Computed values

Q: What does DFT-r2SCAN give for IrCsS2 (space group #160)?
A: The atomic volume is 23 Å³ per atom.

Task: estimate the DFT (LDA) result for α-Mg2C3 (-2.4% biaxial strain in the (001) plane) (remark: without LO-TO splitting).
Answer: maximum zone-center phonon frequency (no LO-TO splitting) 1806 cm^-1

Q: What does DFT-HSE06 give for Al2ScN3 (space group #119) (-1.5% uniaxial strain along [100])?
A: The calculated bandgap energy is 3.6 eV.

Experimentally, PtHfSi (Pnma) has a volume of 15.91 Å³/atom (diffraction).
Q: What does DFT-r2SCAN give for PtHfSi (space group #62)?
A: The atomic volume is 16 Å³ per atom.

Q: What does DFT-r2SCAN give for Cd2GaZr (space group #139)?
A: The density of electronic states g(E) within roughly 0.2 eV on either side of the Fermi level is 0.785 states/eV per atom and the average band velocity magnitude at E_F is 4.468 10⁵ m/s.

Q: What does PET-MAD-S 1.6 (machine-learned potential) give for Al4CdAs4S (space group #160) (-0.75% biaxial strain in the (0001) plane)?
A: The atomic volume is 23 Å³ per atom.

Task: estimate the r²SCAN+SOC result for PdCs2ClBr3 (space group #38).
Answer: hole effective mass m_h* harmonically averaged over directions 3.341 m₀

Q: What does DFT (LDA) give for SnNbS3Se (space group P3m1)?
A: The enthalpy of formation is -0.7 eV/atom.

Q: What does DFT-PBEsol give for SnAu3Sr2 (space group #166) (remark: without LO-TO splitting)?
A: The maximum zone-center phonon frequency (no LO-TO splitting) is 166 cm^-1.

Task: estimate the DFT-PBEsol result for CuPt2Y (space group #123).
Answer: B_0 164 GPa

Q: What does MACE-MPA-0 (machine-learned potential) give for CoPtCu (space group P4/nmm) (remark: without LO-TO splitting)?
A: The maximum zone-center phonon frequency (no LO-TO splitting) is 221 cm^-1.

Q: What does DFT-PBEsol give for Be6CdS7 (space group #160) (remark: without LO-TO splitting)?
A: The maximum zone-center phonon frequency (no LO-TO splitting) is 657 cm^-1.

Q: What does r²SCAN+rVV10 give for Zn3STe2 (space group #44)?
A: The hole effective mass m_h* harmonically averaged over directions is 0.266 m₀.

Q: What does HSEsol give for CsCl-type RhMn (+1.6% biaxial strain in the (110) plane)?
A: The calculated bandgap energy is 0.0 eV.

Q: What does PET-OMat-S (machine-learned potential) give for Pd2NiTi (space group #123) (at 3 GPa)?
A: The atomic volume is 14 Å³ per atom.

Q: What does DFT-PBEsol give for Y2InScN4 (space group #8)?
A: The enthalpy of formation is -1.4 eV/atom.

Q: What does vdW-DF2 give for Cd2MgSeSTe (space group #8)?
A: The CBM effective mass is 0.10 m₀.

Task: estimate the PET-OMAD-S (machine-learned potential) result for Al2Ga5P3Sb4 (space group #160).
Answer: single-crystal elastic constant C44 27.17 GPa, VRH Poisson's ratio 0.282, Vickers hardness predicted by an empirical model 4.584 GPa, longitudinal wave velocity of the polycrystalline aggregate 4.613 km/s, polycrystalline shear wave velocity 2.543 km/s and elastic Debye temperature θ_D 289.2 K

Task: estimate the PBE0 result for Cd2SeS (space group P-4m2) (2 + 2 superlattice).
Answer: calculated bandgap energy 2.3 eV

Task: estimate the PET-MAD-S 1.6 (machine-learned potential) result for TaNbN2 (space group Pmm2).
Answer: enthalpy of formation -1.3 eV/atom

Task: estimate the DFT-PBEsol result for Tl3SbS3 (space group #8).
Answer: enthalpy of formation 0.0 eV/atom

Q: What does DFT-PBEsol give for CdPdScBa (space group #160)?
A: The enthalpy of formation is -0.4 eV/atom.

Task: estimate the DFT-r2SCAN result for Sn2InAg (space group #123) (+6.75% shear strain between [100] and [001]) (remark: without LO-TO splitting).
Answer: maximum zone-center phonon frequency (no LO-TO splitting) 108 cm^-1

Task: estimate the DFT-r2SCAN result for AuPtCa2P2 (space group #187) (+4.5% biaxial strain in the (001) plane, other dimensions held).
Answer: density of electronic states g(E) within roughly 0.2 eV on either side of the Fermi level 0.258 states/eV per atom, strain energy E_s 42.22 meV/atom and mean in-plane normal stress in the tension-positive convention 6.672 GPa

Task: estimate the DFT-r2SCAN result for Ni2CoFe (space group #123) (remark: without LO-TO splitting).
Answer: maximum zone-center phonon frequency (no LO-TO splitting) 296 cm^-1

Task: estimate the HSE12s result for A15 IrTi3 (+3.6% biaxial strain in the (001) plane) (remark: without LO-TO splitting).
Answer: maximum zone-center phonon frequency (no LO-TO splitting) 373 cm^-1

Task: estimate the DFT (LDA) result for MgLa2 (space group I4/mmm).
Answer: enthalpy of formation 0.0 eV/atom

Task: estimate the SevenNet-0 (machine-learned potential) result for Hg3ZnSe4 (space group I-42m).
Answer: wavenumber of the lowest-lying optical phonon at the Brillouin zone centre (negative if imaginary) 20.64 cm^-1

Q: What does PBEsol+DMFT give for Mg3CoMn6O16 (space group P3m1) (remark: not the ground state)?
A: The long-time d-shell moment in the paramagnet (maximum over sites) is 2.944 μB and the max. d-shell μ_inst is 3.138 μB.

Task: estimate the r²SCAN+D3(BJ) result for AlSeCl (space group #2).
Answer: calculated bandgap energy 3.8 eV

Q: What does DFT-r2SCAN give for BiAsO4 (space group #88) (remark: without LO-TO splitting)?
A: The maximum zone-center phonon frequency (no LO-TO splitting) is 809 cm^-1.

Q: What does PET-OMat-S+D3(BJ) (machine-learned potential) give for RbKLi2Se2 (space group P4mm)?
A: The Hill shear modulus is 15.84 GPa, the Hill-averaged Young's modulus is 39.49 GPa, the single-crystal elastic constant C11 is 53.71 GPa, the single-crystal elastic constant C12 is 10.11 GPa, the single-crystal elastic constant C13 is 16.70 GPa and the single-crystal elastic constant C33 is 39.73 GPa.